First-principles data

- ordered Cd₀.₅Hg₀.₅Te (P3m1), +1% strain applied along the [11-20] axis: Stillinger-Weber (force field) (remark: without LO-TO splitting) highest zone-center phonon frequency 198 cm⁻¹
- Zr₂InC MAX phase, -1.5% isotropic strain within the (0001) plane: r2SCAN volume 18.0 Å³ per atom
- ZrPt₃Si₄ (Pm), +1.5% isotropic strain within the (001) plane: WC density of states within about 0.2 eV of the Fermi level 0.506 states/eV per atom
- NiAs-type TiS, +1% strain applied along the [0001] axis: PBE mean transverse strain -0.323 %
- hexagonal close-packed Mg, at 2 gigapascals: r2SCAN lattice constant a 3.126 Å, lattice constant c 5.064 Å, density 1.883 g/cm³, mean distance to the nearest neighbour 3.110 Å, shortest distance from Mg to its first shell of neighbours 3.110 Å, longest distance from Mg to its first shell of neighbours 3.126 Å [experimental value: Mg (HCP, P63/mmc) at ambient pressure: density 1.74 g/cm³ (298 K); Mg (hex, P63/mmc) at ambient pressure: a = 3.21 Å]
- CdHgZn₃Te₅ (Cm), ordered Cm structure with 33% unlike-atom pairs: PBEsol volume 30.2 Å³ per atom
- HfSiC₂ (P3m1): RPBE (remark: doubtful: it includes the strain energy of another functional's geometry) formation energy -0.08 eV per atom
- BaCO₃ (R32): LDA computed band gap 4.11 eV
- Na₃Li₃Cl₄I₂ (P2/m): PBEsol shortest distance from Cl to its first shell of neighbours 2.609 Å, longest distance from Cl to its first shell of neighbours 2.842 Å
- WAsBr, isolated sheet, in-plane ε_xx = ε_yy = +1%: HSE06@PBE (remark: doubtful) electron affinity 4.66 eV
- SrFe₂SnO₆ (P4/mmm): PBE net magnetic moment 0.68 μB per atom
- corundum-type Ti₂O₃, +1% isotropic strain within the (10-10) plane: r2SCAN (remark: doubtful) density of states within about 0.2 eV of the Fermi level 0.382 states/eV per atom
- RuPd₂Co₃Si₃ (Amm2): PBEsol volume 12.1 Å³ per atom
- ordered Ta₀.₂Nb₀.₈N (P-6m2): PET-OMat-S (machine-learned potential) bulk modulus 323 GPa
- Be (P6₃/mmc), +1.6% isotropic strain within the (0001) plane: AM05 computed band gap 0.00 eV [experimental value: unstrained Be (P63/mmc): band gap 0 eV (a metal, no gap)]
- Zr₂GeSiO₈ (P3), -1.5% strain applied along the [11-20] axis: PBEsol hole mass (harmonic mean over directions) 2.165 m_e, energy relative to the unstrained cell 0.906 meV/atom, uniaxial stress, positive in tension -0.685 GPa
- SnGeSiSe₆ (Cc): r2SCAN density 4.468 g/cm³, mean distance to the nearest neighbour 2.345 Å, lattice constant a 13.52 Å, lattice constant b 13.63 Å, lattice constant c 6.211 Å, β of the conventional cell 115.8 °
- ordered Hg₀.₅Mg₀.₅Te (R3m): PET-OMat-S+D3(BJ) (machine-learned potential) elastic constant C44 10.15 GPa, Poisson's ratio (Hill average) 0.363, longitudinal speed of sound in a polycrystal 2.999 km/s, transverse speed of sound in a polycrystal 1.391 km/s, elastic Debye temperature 143.9 K
- ordered W₀.₇₅Mo₀.₂₅Se₂ (Imm2), (010) plane strained biaxially by -2.25%, remaining dimensions unchanged: GFN1-xTB (tight binding) (remark: doubtful) mean electron effective mass 0.53 electron masses
- IrAgCdSn (P2₁), -1.6% isotropic strain within the (100) plane: PET-OMAD-S (machine-learned potential) volume 17.9 Å³ per atom
- TaMo₃S₆Se₂ (Pm), +2% isotropic strain within the (001) plane: GFN1-xTB (tight binding) density of states within about 0.4 eV of the Fermi level 0.281 states/eV per atom, energy relative to the unstrained cell 7.915 meV/atom, mean in-plane stress, positive in tension 3.417 GPa
- ordered In₀.₅Al₀.₅Sb (Pmn2₁), -1.5% isotropic strain within the (100) plane: SevenNet-l3i5 (machine-learned potential) (remark: without LO-TO splitting) highest zone-center phonon frequency 275 cm⁻¹
- Hg3P2 (Pn-3m): PBEsol formation energy 0.39 eV per atom
- Li₂ScVRh₄ (R-3m): PET-OMat-S (machine-learned potential) bulk modulus 139 GPa
- TaWMo₂P₄ (Cm), +2% isotropic strain within the (100) plane: SevenNet-0 (machine-learned potential) volume 15.2 Å³ per atom
- GeMoCSn (R3m): rev-vdW-DF2 volume 18.1 Å³ per atom
- cinnabar HgTe: PET-MAD-S 1.6 (machine-learned potential) volume 33.3 Å³ per atom [experimental value: HgTe (F-43m): volume 33.50 Å³/atom (diffraction)]
- SrBiO2I (Cmcm), -1.5% uniaxial strain along [100], other dimensions held: PBEsol+D3 hole mass (harmonic mean over directions) 1.628 m_e, energy relative to the unstrained cell 1.877 meV/atom, uniaxial stress, positive in tension -1.849 GPa
- ordered GeS₀.₅Se₀.₅ (Amm2): LDA lowest optical phonon at the zone centre (negative if imaginary) -127.1 cm⁻¹
- tetragonal Nb₅Ge₃, -2% isotropic strain within the (001) plane: r2SCAN density of states within about 0.4 eV of the Fermi level 0.389 states/eV per atom, energy relative to the unstrained cell 16.32 meV/atom, mean in-plane stress, positive in tension -7.832 GPa
- ordered Zr₀.₂₅Ti₀.₇₅O₂ (Cm), +3% isotropic strain within the (010) plane: PBEsol longest distance from Ti to its first shell of neighbours 2.214 Å, strain normal to the (010) plane -2.391 %
- CuSr₂CBr (P4/mmm): PBE computed band gap 0.00 eV